Ca15YBiSi7O32 in Pm
functional: a learned potential, on a structure that the potential relaxed and DFT didn't
MLIP-relaxed volume (no DFT relaxation): 13.83 A^3/atom
energy of formation ΔE_f from a machine-learned interatomic potential at the geometry optimized with that potential rather than DFT: -3.328 eV/atom
MLP-predicted formation energy with respect to competing phases for a structure relaxed by the MLP only, without DFT: 45 meV atom⁻¹

TaVC2 in P63/mmc
functional: a learned potential, on a structure that the potential relaxed and DFT didn't
MLIP-relaxed volume (no DFT relaxation): 9.99 A^3/atom
energy of formation ΔE_f from a machine-learned interatomic potential at the geometry optimized with that potential rather than DFT: -0.564 eV/atom
MLP-predicted formation energy with respect to competing phases for a structure relaxed by the MLP only, without DFT: 69 meV atom⁻¹

BaW6AsTe7 in R3
functional: a learned potential, on a structure that the potential relaxed and DFT didn't
MLIP-relaxed volume (no DFT relaxation): 25.19 A^3/atom
energy of formation ΔE_f from a machine-learned interatomic potential at the geometry optimized with that potential rather than DFT: -0.236 eV/atom
MLP-predicted formation energy with respect to competing phases for a structure relaxed by the MLP only, without DFT: 145 meV atom⁻¹

Sc2 Se1 in P4/nmm
functional: a learned potential, on a structure that the potential relaxed and DFT didn't
MLIP-relaxed volume (no DFT relaxation): 21.73 A^3/atom
energy of formation ΔE_f from a machine-learned interatomic potential at the geometry optimized with that potential rather than DFT: -1.181 eV/atom
MLP-predicted formation energy with respect to competing phases for a structure relaxed by the MLP only, without DFT: 29 meV atom⁻¹

Ba1 Cu3 in Pmmn
functional: a learned potential, on a structure that the potential relaxed and DFT didn't
MLIP-relaxed volume (no DFT relaxation): 21.24 A^3/atom
energy of formation ΔE_f from a machine-learned interatomic potential at the geometry optimized with that potential rather than DFT: 0.002 eV/atom
MLP-predicted formation energy with respect to competing phases for a structure relaxed by the MLP only, without DFT: 24 meV atom⁻¹

lead orthogermanate in P4₂/mbc
functional: a learned potential, on a structure that the potential relaxed and DFT didn't
MLIP-relaxed volume (no DFT relaxation): 15.08 A^3/atom
energy of formation ΔE_f from a machine-learned interatomic potential at the geometry optimized with that potential rather than DFT: -1.500 eV/atom
MLP-predicted formation energy with respect to competing phases for a structure relaxed by the MLP only, without DFT: 31 meV atom⁻¹

Bi1 C1 Ti2 in C2/m
functional: a learned potential, on a structure that the potential relaxed and DFT didn't
MLIP-relaxed volume (no DFT relaxation): 17.22 A^3/atom
energy of formation ΔE_f from a machine-learned interatomic potential at the geometry optimized with that potential rather than DFT: -0.591 eV/atom
MLP-predicted formation energy with respect to competing phases for a structure relaxed by the MLP only, without DFT: 20 meV atom⁻¹

Cu7 O8 in P-1
functional: a learned potential, on a structure that the potential relaxed and DFT didn't
MLIP-relaxed volume (no DFT relaxation): 9.70 A^3/atom
energy of formation ΔE_f from a machine-learned interatomic potential at the geometry optimized with that potential rather than DFT: -0.620 eV/atom
MLP-predicted formation energy with respect to competing phases for a structure relaxed by the MLP only, without DFT: 96 meV atom⁻¹

Bi2 Ni10 Pb1 Zn8 in P4/mmm
functional: a learned potential, on a structure that the potential relaxed and DFT didn't
MLIP-relaxed volume (no DFT relaxation): 14.41 A^3/atom
energy of formation ΔE_f from a machine-learned interatomic potential at the geometry optimized with that potential rather than DFT: -0.173 eV/atom
MLP-predicted formation energy with respect to competing phases for a structure relaxed by the MLP only, without DFT: 52 meV atom⁻¹

As2 Cs1 Cu1 Ni12 Zn9 in P4/mmm
functional: a learned potential, on a structure that the potential relaxed and DFT didn't
MLIP-relaxed volume (no DFT relaxation): 13.72 A^3/atom
energy of formation ΔE_f from a machine-learned interatomic potential at the geometry optimized with that potential rather than DFT: -0.282 eV/atom
MLP-predicted formation energy with respect to competing phases for a structure relaxed by the MLP only, without DFT: 18 meV atom⁻¹

Ni2 P2 Sc1 in I4/mmm
functional: a learned potential, on a structure that the potential relaxed and DFT didn't
MLIP-relaxed volume (no DFT relaxation): 12.88 A^3/atom
energy of formation ΔE_f from a machine-learned interatomic potential at the geometry optimized with that potential rather than DFT: -0.992 eV/atom
MLP-predicted formation energy with respect to competing phases for a structure relaxed by the MLP only, without DFT: 16 meV atom⁻¹

F5 Na1 Ni1 in C2/c
functional: a learned potential, on a structure that the potential relaxed and DFT didn't
MLIP-relaxed volume (no DFT relaxation): 12.37 A^3/atom
energy of formation ΔE_f from a machine-learned interatomic potential at the geometry optimized with that potential rather than DFT: -1.873 eV/atom
MLP-predicted formation energy with respect to competing phases for a structure relaxed by the MLP only, without DFT: 85 meV atom⁻¹

N1 Ti2 Tl1 in P-3m1
functional: a learned potential, on a structure that the potential relaxed and DFT didn't
MLIP-relaxed volume (no DFT relaxation): 14.90 A^3/atom
energy of formation ΔE_f from a machine-learned interatomic potential at the geometry optimized with that potential rather than DFT: -0.890 eV/atom
MLP-predicted formation energy with respect to competing phases for a structure relaxed by the MLP only, without DFT: 155 meV atom⁻¹

ScHfW3C5 in P63mc
functional: a learned potential, on a structure that the potential relaxed and DFT didn't
MLIP-relaxed volume (no DFT relaxation): 10.83 A^3/atom
energy of formation ΔE_f from a machine-learned interatomic potential at the geometry optimized with that potential rather than DFT: -0.435 eV/atom
MLP-predicted formation energy with respect to competing phases for a structure relaxed by the MLP only, without DFT: 59 meV atom⁻¹

Pb2 Pd5 Zr1 in I4/mmm
functional: a learned potential, on a structure that the potential relaxed and DFT didn't
MLIP-relaxed volume (no DFT relaxation): 19.32 A^3/atom
energy of formation ΔE_f from a machine-learned interatomic potential at the geometry optimized with that potential rather than DFT: -0.486 eV/atom
MLP-predicted formation energy with respect to competing phases for a structure relaxed by the MLP only, without DFT: 106 meV atom⁻¹

Cu3 Pb1 in P4/nmm
functional: a learned potential, on a structure that the potential relaxed and DFT didn't
MLIP-relaxed volume (no DFT relaxation): 16.36 A^3/atom
energy of formation ΔE_f from a machine-learned interatomic potential at the geometry optimized with that potential rather than DFT: 0.113 eV/atom
MLP-predicted formation energy with respect to competing phases for a structure relaxed by the MLP only, without DFT: 113 meV atom⁻¹

lanthanum trialuminide in Cmcm
functional: a learned potential, on a structure that the potential relaxed and DFT didn't
MLIP-relaxed volume (no DFT relaxation): 22.18 A^3/atom
energy of formation ΔE_f from a machine-learned interatomic potential at the geometry optimized with that potential rather than DFT: -0.477 eV/atom
MLP-predicted formation energy with respect to competing phases for a structure relaxed by the MLP only, without DFT: 13 meV atom⁻¹
experiment: LaAl3 (P63/mmc): formation enthalpy = -176 kJ/mol (powder, direct calorimetry)

Mg2 P9 Zr7 in P-31m
functional: a learned potential, on a structure that the potential relaxed and DFT didn't
MLIP-relaxed volume (no DFT relaxation): 18.26 A^3/atom
energy of formation ΔE_f from a machine-learned interatomic potential at the geometry optimized with that potential rather than DFT: -1.317 eV/atom
MLP-predicted formation energy with respect to competing phases for a structure relaxed by the MLP only, without DFT: 31 meV atom⁻¹

Hf2 N2 Y1 in Immm
functional: a learned potential, on a structure that the potential relaxed and DFT didn't
MLIP-relaxed volume (no DFT relaxation): 15.25 A^3/atom
energy of formation ΔE_f from a machine-learned interatomic potential at the geometry optimized with that potential rather than DFT: -1.530 eV/atom
MLP-predicted formation energy with respect to competing phases for a structure relaxed by the MLP only, without DFT: 55 meV atom⁻¹

Cs1 Ga6 Pt1 in P4/mmm
functional: a learned potential, on a structure that the potential relaxed and DFT didn't
MLIP-relaxed volume (no DFT relaxation): 21.03 A^3/atom
energy of formation ΔE_f from a machine-learned interatomic potential at the geometry optimized with that potential rather than DFT: -0.269 eV/atom
MLP-predicted formation energy with respect to competing phases for a structure relaxed by the MLP only, without DFT: 78 meV atom⁻¹

TaGeAs in P4/nmm
functional: a learned potential, on a structure that the potential relaxed and DFT didn't
MLIP-relaxed volume (no DFT relaxation): 16.71 A^3/atom
energy of formation ΔE_f from a machine-learned interatomic potential at the geometry optimized with that potential rather than DFT: -0.442 eV/atom
MLP-predicted formation energy with respect to competing phases for a structure relaxed by the MLP only, without DFT: 16 meV atom⁻¹

Sm2SiSb in I4/mcm
functional: a learned potential, on a structure that the potential relaxed and DFT didn't
MLIP-relaxed volume (no DFT relaxation): 25.82 A^3/atom
energy of formation ΔE_f from a machine-learned interatomic potential at the geometry optimized with that potential rather than DFT: -0.787 eV/atom
MLP-predicted formation energy with respect to competing phases for a structure relaxed by the MLP only, without DFT: 274 meV atom⁻¹

Ca4 F12 Gd1 K1 in P1
functional: a learned potential, on a structure that the potential relaxed and DFT didn't
MLIP-relaxed volume (no DFT relaxation): 13.74 A^3/atom
energy of formation ΔE_f from a machine-learned interatomic potential at the geometry optimized with that potential rather than DFT: -4.064 eV/atom
MLP-predicted formation energy with respect to competing phases for a structure relaxed by the MLP only, without DFT: 100 meV atom⁻¹

O6 Pd1 Sn1 Sr3 in C2/c
functional: a learned potential, on a structure that the potential relaxed and DFT didn't
MLIP-relaxed volume (no DFT relaxation): 14.51 A^3/atom
energy of formation ΔE_f from a machine-learned interatomic potential at the geometry optimized with that potential rather than DFT: -2.436 eV/atom
MLP-predicted formation energy with respect to competing phases for a structure relaxed by the MLP only, without DFT: 34 meV atom⁻¹

O14 Ru4 Ta3 in P4₂/mnm
functional: a learned potential, on a structure that the potential relaxed and DFT didn't
MLIP-relaxed volume (no DFT relaxation): 10.95 A^3/atom
energy of formation ΔE_f from a machine-learned interatomic potential at the geometry optimized with that potential rather than DFT: -2.014 eV/atom
MLP-predicted formation energy with respect to competing phases for a structure relaxed by the MLP only, without DFT: 31 meV atom⁻¹

Zr2SiPSeS in Pmm2
functional: a learned potential, on a structure that the potential relaxed and DFT didn't
MLIP-relaxed volume (no DFT relaxation): 17.29 A^3/atom
energy of formation ΔE_f from a machine-learned interatomic potential at the geometry optimized with that potential rather than DFT: -1.341 eV/atom
MLP-predicted formation energy with respect to competing phases for a structure relaxed by the MLP only, without DFT: 9 meV atom⁻¹

Au9 N16 Ti24 in C2/m
functional: a learned potential, on a structure that the potential relaxed and DFT didn't
MLIP-relaxed volume (no DFT relaxation): 12.07 A^3/atom
energy of formation ΔE_f from a machine-learned interatomic potential at the geometry optimized with that potential rather than DFT: -1.316 eV/atom
MLP-predicted formation energy with respect to competing phases for a structure relaxed by the MLP only, without DFT: 42 meV atom⁻¹

Cs1 Pd5 Sn1 Te2 in P4/mmm
functional: a learned potential, on a structure that the potential relaxed and DFT didn't
MLIP-relaxed volume (no DFT relaxation): 22.37 A^3/atom
energy of formation ΔE_f from a machine-learned interatomic potential at the geometry optimized with that potential rather than DFT: -0.645 eV/atom
MLP-predicted formation energy with respect to competing phases for a structure relaxed by the MLP only, without DFT: 1 meV atom⁻¹

Hf2 Li2 O9 Pt2 in P-3c1
functional: a learned potential, on a structure that the potential relaxed and DFT didn't
MLIP-relaxed volume (no DFT relaxation): 11.02 A^3/atom
energy of formation ΔE_f from a machine-learned interatomic potential at the geometry optimized with that potential rather than DFT: -2.151 eV/atom
MLP-predicted formation energy with respect to competing phases for a structure relaxed by the MLP only, without DFT: 149 meV atom⁻¹

Ca16BiSi7O31F in Pm
functional: a learned potential, on a structure that the potential relaxed and DFT didn't
MLIP-relaxed volume (no DFT relaxation): 13.92 A^3/atom
energy of formation ΔE_f from a machine-learned interatomic potential at the geometry optimized with that potential rather than DFT: -3.340 eV/atom
MLP-predicted formation energy with respect to competing phases for a structure relaxed by the MLP only, without DFT: 28 meV atom⁻¹

Ag2 Co2 Se1 Te5 in Pmmn
functional: a learned potential, on a structure that the potential relaxed and DFT didn't
MLIP-relaxed volume (no DFT relaxation): 23.56 A^3/atom
energy of formation ΔE_f from a machine-learned interatomic potential at the geometry optimized with that potential rather than DFT: -0.131 eV/atom
MLP-predicted formation energy with respect to competing phases for a structure relaxed by the MLP only, without DFT: 79 meV atom⁻¹

Ca3 Mo1 O20 Re4 in C2/c
functional: a learned potential, on a structure that the potential relaxed and DFT didn't
MLIP-relaxed volume (no DFT relaxation): 14.41 A^3/atom
energy of formation ΔE_f from a machine-learned interatomic potential at the geometry optimized with that potential rather than DFT: -2.146 eV/atom
MLP-predicted formation energy with respect to competing phases for a structure relaxed by the MLP only, without DFT: 40 meV atom⁻¹